Relaxed structures from a DFT study of Ru on Al's site in AlN (P63mc)

They can include metastable forms, forms that only their symmetry keeps from distorting, and reference structures, such as a clean host or a free molecule. Many lattices were held, and may come from another functional.

A supercell with the defect (35 Al, 36 N and 1 Ru atoms, charge -2, net moment 3 μB), relaxed in r2SCAN:
72
Lattice="9.3154 0 0 4.6577 8.0673 0 0 0 9.952" pbc="T T T"
Al 3.077 1.785 -0.001
Al 6.239 1.785 -0.001
Al 4.658 4.482 0.005
Al 7.784 4.462 -0.001
Al 10.847 4.461 -0.001
Al 6.203 7.199 -0.001
Al 12.428 7.199 -0.001
Ru 9.316 1.793 0.291
N 3.111 1.79 1.913
N 6.2 1.79 1.913
N 4.655 4.48 1.907
N 7.757 4.487 1.913
N 10.869 4.487 1.913
N 6.212 7.162 1.913
N 9.313 7.169 1.905
N 12.414 7.162 1.913
N 9.313 1.791 2.436
Al 1.568 0.887 2.519
Al 4.658 0.896 2.487
Al 7.747 0.887 2.519
Al 3.099 3.582 2.487
Al 6.216 3.582 2.487
Al 9.315 3.603 2.519
Al 4.658 6.282 2.487
Al 7.763 6.275 2.487
Al 10.867 6.275 2.487
N 1.615 0.864 4.436
N 4.66 0.893 4.386
N 7.705 0.864 4.436
N 3.11 3.589 4.385
N 6.21 3.589 4.385
N 9.318 3.657 4.436
N 4.66 6.273 4.385
N 7.77 6.279 4.386
N 10.866 6.279 4.386
Al 9.316 1.793 4.835
Al 3.119 1.792 4.99
Al 6.196 1.792 4.99
Al 4.658 4.482 4.982
Al 7.757 4.495 4.99
Al 10.874 4.495 4.99
Al 6.218 7.16 4.99
Al 9.316 7.171 4.991
Al 12.413 7.16 4.99
N 9.313 1.791 6.797
N 3.122 1.805 6.866
N 6.188 1.805 6.866
N 4.655 4.48 6.878
N 7.738 4.489 6.866
N 10.888 4.489 6.866
N 6.205 7.145 6.866
N 12.421 7.145 6.866
N 9.313 7.169 6.894
Al 1.545 0.901 7.434
Al 7.77 0.9 7.434
Al 9.315 3.577 7.434
Al 4.658 0.905 7.501
Al 3.104 3.585 7.477
Al 6.211 3.585 7.477
Al 4.658 6.275 7.477
Al 7.755 6.27 7.501
Al 10.875 6.27 7.501
N 1.711 0.809 9.255
N 7.61 0.809 9.256
N 9.318 3.767 9.255
N 4.66 0.912 9.39
N 3.116 3.592 9.371
N 6.205 3.592 9.371
N 4.66 6.268 9.371
N 7.754 6.27 9.39
N 10.882 6.27 9.39
Al 9.316 7.171 9.947

A supercell with the defect (95 Al, 96 N and 1 Ru atoms, charge -2, net moment 3 μB), relaxed in r2SCAN:
192
Lattice="12.4205 0 0 6.2102 10.7565 0 0 0 14.928" pbc="T T T"
Al 3.085 1.789 0.009
Al 6.21 1.795 0.012
Al 9.335 1.788 0.009
Al 4.653 4.479 0.009
Al 7.767 4.479 0.009
Al 10.881 4.468 0.009
Al 13.96 4.467 0.009
Al 6.21 7.176 0.009
Al 9.314 7.17 0.012
Al 12.42 7.159 0.003
Al 15.527 7.17 0.012
Al 7.757 9.878 0.009
Al 10.858 9.866 0.003
Al 13.983 9.866 0.003
Al 17.084 9.879 0.009
Ru 12.424 1.795 0.301
N 3.121 1.793 1.92
N 6.21 1.796 1.914
N 9.299 1.793 1.92
N 4.657 4.482 1.912
N 7.763 4.482 1.912
N 10.859 4.496 1.92
N 13.982 4.496 1.92
N 6.21 7.171 1.913
N 9.312 7.169 1.915
N 12.42 7.171 1.911
N 15.528 7.169 1.914
N 7.77 9.845 1.92
N 17.07 9.845 1.92
N 10.868 9.859 1.911
N 13.972 9.859 1.911
Al 1.573 0.885 2.521
Al 4.661 0.897 2.496
Al 7.76 0.897 2.496
Al 10.848 0.885 2.521
N 12.42 1.792 2.462
Al 3.098 3.581 2.499
Al 6.21 3.586 2.494
Al 9.324 3.581 2.499
Al 12.421 3.609 2.521
Al 4.658 6.275 2.494
Al 7.763 6.275 2.494
Al 10.866 6.277 2.496
Al 13.976 6.277 2.496
Al 6.21 8.973 2.499
Al 9.316 8.961 2.496
Al 12.42 8.964 2.489
Al 15.525 8.961 2.496
N 1.62 0.858 4.447
N 4.671 0.895 4.399
N 7.75 0.895 4.399
N 10.801 0.858 4.447
N 3.108 3.588 4.404
N 6.211 3.587 4.397
N 9.313 3.587 4.404
N 12.421 3.663 4.447
N 4.659 6.275 4.397
N 7.762 6.275 4.397
N 10.864 6.287 4.399
N 13.978 6.287 4.399
N 6.211 8.962 4.404
N 9.324 8.954 4.399
N 12.421 8.964 4.393
N 15.518 8.954 4.399
Al 12.42 1.793 4.801
Al 3.12 1.79 4.995
Al 6.21 1.793 4.984
Al 9.3 1.79 4.995
Al 4.658 4.482 4.982
Al 7.762 4.482 4.982
Al 10.863 4.496 4.995
Al 13.978 4.497 4.995
Al 6.21 7.171 4.982
Al 9.315 7.171 4.984
Al 12.42 7.172 4.981
Al 15.526 7.171 4.984
Al 7.773 9.849 4.995
Al 17.068 9.849 4.995
Al 10.869 9.859 4.981
Al 13.972 9.859 4.981
N 12.42 1.792 6.81
N 3.119 1.798 6.891
N 6.21 1.794 6.883
N 9.3 1.798 6.891
N 4.663 4.485 6.88
N 7.757 4.485 6.88
N 10.855 4.491 6.891
N 13.985 4.491 6.891
N 6.21 7.164 6.88
N 9.313 7.17 6.883
N 12.42 7.173 6.881
N 15.527 7.17 6.883
N 7.765 9.844 6.891
N 17.075 9.844 6.891
N 10.87 9.858 6.881
N 13.97 9.858 6.882
Al 1.54 0.904 7.426
Al 10.881 0.904 7.426
Al 12.421 3.57 7.426
Al 4.66 0.895 7.474
Al 7.76 0.895 7.474
Al 3.11 3.588 7.469
Al 6.21 3.586 7.473
Al 9.31 3.588 7.469
Al 4.658 6.275 7.473
Al 7.763 6.275 7.473
Al 10.868 6.277 7.474
Al 13.973 6.277 7.474
Al 6.21 8.958 7.469
Al 9.318 8.962 7.474
Al 12.42 8.964 7.476
Al 15.523 8.962 7.474
N 1.553 0.897 9.335
N 10.869 0.897 9.335
N 12.421 3.585 9.336
N 4.663 0.892 9.366
N 7.758 0.892 9.366
N 3.112 3.59 9.357
N 6.211 3.586 9.37
N 9.309 3.59 9.357
N 4.658 6.275 9.37
N 7.763 6.275 9.37
N 10.869 6.282 9.366
N 13.972 6.282 9.366
N 6.211 8.956 9.357
N 9.322 8.962 9.366
N 12.421 8.964 9.375
N 15.52 8.962 9.366
Al 3.102 1.793 9.941
Al 9.318 1.793 9.941
Al 12.42 1.793 9.939
Al 10.869 4.479 9.941
Al 13.972 4.479 9.941
Al 7.761 9.862 9.941
Al 17.08 9.862 9.941
Al 6.21 1.791 9.967
Al 4.656 4.481 9.964
Al 7.764 4.481 9.964
Al 6.21 7.172 9.964
Al 9.317 7.172 9.967
Al 12.42 7.17 9.97
Al 15.524 7.172 9.967
Al 10.867 9.861 9.97
Al 13.974 9.861 9.97
N 3.113 1.8 11.823
N 9.306 1.8 11.823
N 12.42 1.792 11.825
N 10.856 4.485 11.823
N 13.984 4.485 11.823
N 7.76 9.848 11.823
N 17.08 9.848 11.823
N 6.21 1.793 11.859
N 4.66 4.483 11.858
N 7.76 4.483 11.858
N 6.21 7.167 11.858
N 9.315 7.17 11.859
N 12.42 7.168 11.865
N 15.525 7.17 11.859
N 10.866 9.861 11.865
N 13.974 9.86 11.865
Al 1.554 0.895 12.441
Al 10.866 0.895 12.442
Al 3.098 3.581 12.443
Al 9.323 3.581 12.443
Al 12.42 3.587 12.441
Al 6.21 8.972 12.443
Al 4.648 0.904 12.46
Al 7.773 0.903 12.46
Al 6.21 3.585 12.454
Al 4.657 6.275 12.454
Al 7.764 6.275 12.454
Al 10.867 6.262 12.461
Al 13.974 6.262 12.461
Al 9.304 8.969 12.46
Al 12.42 8.964 12.461
Al 15.537 8.969 12.46
N 1.724 0.797 14.253
N 10.7 0.799 14.254
N 3.115 3.591 14.341
N 9.307 3.591 14.341
N 12.42 3.784 14.253
N 6.211 8.954 14.341
N 4.678 0.906 14.354
N 7.744 0.906 14.354
N 6.211 3.591 14.352
N 4.663 6.272 14.352
N 7.759 6.272 14.352
N 10.851 6.288 14.354
N 13.991 6.287 14.354
N 9.318 8.942 14.354
N 15.524 8.943 14.354
N 12.421 8.964 14.356

A supercell with the defect (35 Al, 36 N and 1 Ru atoms, charge -2, net moment 3 μB), relaxed in HSE06 with r2SCAN's correction to the forces for the k-mesh:
72
Lattice="9.3133 0 0 4.6567 8.0656 0 0 0 9.9491" pbc="T T T"
Al 4.657 4.481 0.005
Ru 9.314 1.794 0.258
N 3.109 1.789 1.913
N 6.2 1.789 1.913
N 4.654 4.479 1.907
N 7.756 4.485 1.913
N 10.866 4.485 1.913
N 6.211 7.162 1.913
N 9.311 7.167 1.905
N 12.411 7.162 1.912
N 9.311 1.79 2.409
Al 1.566 0.888 2.521
Al 4.657 0.896 2.485
Al 7.748 0.888 2.521
Al 3.098 3.581 2.486
Al 6.215 3.581 2.486
Al 9.313 3.6 2.521
Al 4.656 6.281 2.486
Al 7.761 6.273 2.485
Al 10.865 6.273 2.485
N 1.612 0.866 4.436
N 4.659 0.893 4.385
N 7.707 0.866 4.436
N 3.11 3.589 4.384
N 6.209 3.589 4.384
N 9.316 3.653 4.436
N 4.659 6.272 4.384
N 7.768 6.278 4.385
N 10.864 6.278 4.385
Al 9.314 1.793 4.848
Al 3.118 1.792 4.989
Al 6.196 1.792 4.989
Al 4.657 4.481 4.98
Al 7.755 4.493 4.989
Al 10.872 4.493 4.989
Al 6.217 7.158 4.989
Al 9.314 7.17 4.99
Al 12.411 7.158 4.989
N 9.311 1.79 6.802
N 3.122 1.805 6.865
N 6.187 1.805 6.865
N 4.654 4.479 6.876
N 7.736 4.488 6.864
N 10.886 4.488 6.865
N 6.204 7.143 6.865
N 12.418 7.143 6.865
N 9.311 7.167 6.892
Al 1.547 0.899 7.438
Al 7.767 0.899 7.438
Al 9.313 3.578 7.438
Al 4.657 0.904 7.5
Al 3.104 3.584 7.475
Al 6.209 3.584 7.475
Al 4.657 6.274 7.475
Al 7.754 6.269 7.5
Al 10.873 6.269 7.5
N 1.717 0.804 9.256
N 7.601 0.804 9.256
N 9.315 3.776 9.256
N 4.659 0.911 9.387
N 3.115 3.591 9.369
N 6.203 3.592 9.369
N 4.659 6.266 9.369
N 7.752 6.269 9.387
N 10.879 6.269 9.387
Al 3.079 1.783 9.947
Al 6.235 1.783 9.947
Al 7.782 4.464 9.947
Al 10.845 4.464 9.947
Al 6.204 7.196 9.947
Al 9.314 7.17 9.943
Al 12.423 7.196 9.947

A supercell with the defect (35 Al, 36 N and 1 Ru atoms, charge -2, net moment 3 μB), relaxed in PBEsol with r2SCAN's correction to the forces for the k-mesh:
72
Lattice="9.3391 0 0 4.6695 8.0879 0 0 0 9.9644" pbc="T T T"
Al 3.077 1.794 0.001
Al 6.262 1.794 0.001
Al 4.67 4.494 0.005
Al 7.804 4.465 0
Al 10.874 4.463 0.001
Al 6.212 7.222 0
Al 12.467 7.222 0.001
Ru 9.344 1.798 0.308
N 3.122 1.795 1.916
N 6.213 1.795 1.916
N 4.667 4.491 1.911
N 7.775 4.5 1.916
N 10.898 4.501 1.917
N 6.229 7.178 1.916
N 9.336 7.187 1.909
N 12.444 7.178 1.916
N 9.336 1.795 2.414
Al 1.574 0.889 2.511
Al 4.67 0.897 2.49
Al 7.765 0.888 2.511
Al 3.107 3.591 2.49
Al 6.232 3.591 2.49
Al 9.339 3.615 2.511
Al 4.669 6.298 2.489
Al 7.783 6.291 2.49
Al 10.894 6.291 2.49
N 1.616 0.868 4.435
N 4.672 0.895 4.394
N 7.728 0.868 4.435
N 3.118 3.599 4.392
N 6.226 3.599 4.392
N 9.342 3.663 4.435
N 4.672 6.29 4.392
N 7.791 6.296 4.393
N 10.893 6.296 4.394
Al 9.339 1.798 4.841
Al 3.126 1.796 4.994
Al 6.213 1.796 4.994
Al 4.67 4.494 4.987
Al 7.777 4.506 4.994
Al 10.901 4.506 4.994
Al 6.234 7.179 4.994
Al 9.339 7.19 4.999
Al 12.445 7.179 4.994
N 9.336 1.795 6.796
N 3.128 1.808 6.878
N 6.205 1.808 6.878
N 4.667 4.491 6.886
N 7.759 4.5 6.878
N 10.913 4.5 6.878
N 6.221 7.165 6.877
N 9.336 7.187 6.906
N 12.452 7.165 6.877
Al 1.544 0.905 7.442
Al 7.794 0.905 7.443
Al 9.338 3.58 7.443
Al 4.669 0.907 7.512
Al 3.112 3.594 7.486
Al 6.226 3.594 7.486
Al 4.669 6.291 7.486
Al 7.775 6.286 7.512
Al 10.903 6.286 7.512
N 1.685 0.828 9.276
N 7.66 0.829 9.277
N 9.341 3.741 9.277
N 4.672 0.916 9.405
N 3.125 3.603 9.383
N 6.219 3.603 9.383
N 4.672 6.282 9.382
N 7.773 6.286 9.405
N 10.911 6.285 9.405
Al 9.339 7.189 9.96
